{"compound": "cubic Pd-Al compound Pd3Al", "space_group": "Pm-3m, No. 221", "method": "PBEsol", "ρ_calc [g/cm^3]": 10.08, "mean nearest-neighbor separation [Å]": 2.722, "cell length a [Å]": 3.849, "average nearest-neighbor distance at the 12-coordinate Pd site [Å]": 2.722}
{"compound": "tetragonal lead zirconium hafnium oxide (Pb3ZrHf2O9)", "space_group": "P4/mmm, No. 123", "method": "LDA", "ρ_calc [g/cm^3]": 9.821, "mean nearest-neighbor separation [Å]": 2.210, "cell length a [Å]": 4.089, "c [Å]": 12.27, "average nearest-neighbor distance at the 6-coordinate Hf site [Å]": 2.042}
{"compound": "CsCl-type MnHg", "space_group": "Pm-3m, No. 221", "method": "PBEsol", "remark": "not the ground state", "ρ_calc [g/cm^3]": 12.39, "mean nearest-neighbor separation [Å]": 2.812, "cell length a [Å]": 3.247, "average nearest-neighbor distance at the 8-coordinate Hg site [Å]": 2.812, "measured": "a = 3.316 Å (CsCl type)"}
{"compound": "B2 AgMg", "space_group": "Pm-3m, No. 221", "method": "PBE", "ρ_calc [g/cm^3]": 5.928, "mean nearest-neighbor separation [Å]": 2.886, "cell length a [Å]": 3.333, "average nearest-neighbor distance at the 8-coordinate Mg site [Å]": 2.886, "measured": "density 6.07 g/cm³ (beta', single crystal, 200 K), a = 3.32 Å (B2)"}
{"compound": "wurtzite cadmium telluride", "method": "LDA", "ρ_calc [g/cm^3]": 6.014, "mean nearest-neighbor separation [Å]": 2.780, "cell length a [Å]": 4.534, "c [Å]": 7.446, "average nearest-neighbor distance at the 4-coordinate Te site [Å]": 2.782, "measured": "density 5.9 g/cm³ (wurtzite, 300 K), a = 4.57, c = 7.47 Å (hexagonal)"}
{"compound": "ThCr2Si2-type LaCo2Si2", "method": "PBE", "ρ_calc [g/cm^3]": 6.440, "mean nearest-neighbor separation [Å]": 2.463, "cell length a [Å]": 3.970, "c [Å]": 10.24, "average nearest-neighbor distance at the 4-coordinate Co site [Å]": 2.293, "measured": "a = 4.018, c = 10.08 Å (diffraction)"}
{"compound": "Hf3TiO8", "space_group": "I-42m", "method": "PBEsol", "ρ_calc [g/cm^3]": 9.237, "mean nearest-neighbor separation [Å]": 1.970, "cell length a [Å]": 4.985, "c [Å]": 10.29, "average nearest-neighbor distance at the 4-coordinate Ti site [Å]": 1.855}
{"compound": "monoclinic cobalt platinum ruthenium silicide (CoPt2RuSi4)", "space_group": "Pm, No. 6", "method": "r2SCAN", "ρ_calc [g/cm^3]": 9.963, "mean nearest-neighbor separation [Å]": 2.348, "cell length a [Å]": 5.429, "unit cell dimension b [Å]": 3.318, "c [Å]": 6.130, "cell angle beta (conventional cell) [deg]": 90.58}
{"compound": "orthorhombic-I zirconia", "method": "LDA", "ρ_calc [g/cm^3]": 5.968, "mean nearest-neighbor separation [Å]": 2.089, "cell length a [Å]": 5.167, "unit cell dimension b [Å]": 5.253, "c [Å]": 10.11, "minimum nearest-neighbour distance for Zr [Å]": 2.047, "measured": "a = 10.086, b = 5.261, c = 5.091 Å (powder, time-of-flight neutron diffraction, on the paper's own axes); ZrO2 (phase not stated): density 6.1 g/cm³ (structural zirconia ceramic)"}
{"compound": "rhombohedral PbSiAs2", "space_group": "R3m, No. 160", "method": "PBE+D3(BJ)", "ρ_calc [g/cm^3]": 5.636, "mean nearest-neighbor separation [Å]": 2.458, "cell length a [Å]": 3.882, "c [Å]": 26.07, "average nearest-neighbor distance at the 4-coordinate Si site [Å]": 2.430}
{"compound": "BaPdS2", "space_group": "Imma", "method": "r2SCAN", "ρ_calc [g/cm^3]": 5.685, "mean nearest-neighbor separation [Å]": 2.608, "cell length a [Å]": 6.978, "unit cell dimension b [Å]": 12.48, "c [Å]": 4.132, "average nearest-neighbor distance at the 4-coordinate Ba site [Å]": 3.205}
{"compound": "rhombohedral magnesium zinc oxide (MgZnO2)", "space_group": "R-3m, No. 166", "method": "PBE", "ρ_calc [g/cm^3]": 5.108, "mean nearest-neighbor separation [Å]": 2.135, "cell length a [Å]": 3.042, "average nearest-neighbor distance at the 6-coordinate Zn site [Å]": 2.171}